{"formula": "CrB-type calcium monosilicide", "case": "[100] axis strained uniaxially by -2%", "xc": "PBEsol", "volume per atom [Å³/atom]": 22.8, "observed": "unstrained CaSi (Cmcm): volume = 24.22 Å³/atom (diffraction)"}
{"formula": "delafossite CuO2Y", "sg": "R-3m, rhombohedral", "case": "(11-20) in-plane biaxial strain of -1%", "xc": "HSE06", "volume per atom [Å³/atom]": 15.1}
{"formula": "ordered ZnSe0.25Te0.75", "sg": "Cmmm, orthorhombic", "xc": "GAM", "volume per atom [Å³/atom]": 25.3}
{"formula": "Li3N", "sg": "Pm-3m", "case": "+1% uniaxial strain along [001]", "xc": "BEEF-vdW", "volume per atom [Å³/atom]": 14.6, "observed": "unstrained Li3N (P6/mmm): volume = 11.36 Å³/atom (diffraction)"}